We ran r²SCAN on Mg2O [P-3m1] and found that its E_form is -1.95 eV/atom.
When TiSbTe4 [P-3] is calculated with r²SCAN+rVV10, the E_form is -0.44 eV/atom.
We ran r²SCAN+rVV10 on GeSbAsSe5 [Pna21] and found that its net spin moment is 0.00 μ_B/atom.
We ran GW (G₀W₀@r²SCAN) on S6O18 [P-1] and found that its calculated bandgap energy is 9.59 eV.
When Sn3Ge5 [Ama2] is calculated with r²SCAN, the ρ_calc is 5.48 g cm⁻³, the energy relative to competing phases is 37 meV per atom, the cohesive energy Ec is 3.61 eV/atom and the total DOS at the Fermi energy is 0.01 per eV per atom.
When TiGaBiS5 [Pnma] is calculated with r²SCAN+rVV10, the E_form is -0.91 eV/atom.
When Ga6Se [P4/mmm] is calculated with r²SCAN, the mean atomic volume is 20.4 Å³ per atom.
When MnCrTiC [P4/mmm] is calculated with GGA-PBEsol, the incompressibility is 201 GPa.
When Al2PdBaO5 [Cmcm] is calculated with HSE06, the net spin moment is 0.00 μ_B/atom.
When V2Mo2C3 [C2/m] is calculated with r²SCAN, the mean atomic volume is 10.6 Å³ per atom.
When IrMg3O5 [P-1] is calculated with r²SCAN, the mean atomic volume is 10.6 Å³ per atom.
When NaSbO3 [Fd-3m] is calculated with r²SCAN, the E_form is -1.75 eV/atom.
We ran r²SCAN+rVV10 on RhC3O6 [R-3] (ISPIN = 1) and found that its E_form is -1.07 eV/atom.
When the (201) facet of Pt3Ge2 [Pnma] is calculated with r²SCAN, the γ_surf is 0.87 J m⁻².
We ran r²SCAN on Au2FeZr5 [P4mm] and found that its mean atomic volume is 20.0 Å³ per atom.
When Ru2MgO5 [P2_1/c] is calculated with r²SCAN, the E_form is -1.56 eV/atom.
We ran r²SCAN+rVV10 on WBi [P63/m] and found that its mean atomic volume is 26.3 Å³ per atom.
When NiTeO4 [P21/c] is calculated with r²SCAN+U, the energy of the lowest non-altermagnetic order relative to the lowest altermagnetic order is -4.9 meV per magnetic atom.
When Sc2FeCuO5 [R3m] is calculated with r²SCAN+U, the mean atomic volume is 12.0 Å³ per atom.
We ran r²SCANh on NiLa3BSe7 [P6_3] and found that its Eg (r2SCANh) is 1.99 eV and its ΔEg (smallest vertical gap minus band gap, r²SCANh) is 0.16 eV.
When 2H-BaMnO3 [P63/mmc] is calculated with r²SCAN, the mean atomic volume is 13.6 Å³ per atom. Experiment gives it a volume of 13.54 Å³/atom (diffraction).
We ran r²SCAN on the (100) facet of TaZrN3 [Pnma] and found that its γ_surf is 1.68 J m⁻².
We ran r²SCAN+rVV10 on GaZnPO [P2] and found that its net spin moment is 0.00 μ_B/atom.
When Nb2HfC3 [P6_3mc] (ISPIN = 1) is calculated with r²SCAN, the rigidity modulus is 208 GPa and the Young's modulus of elasticity is 503 GPa.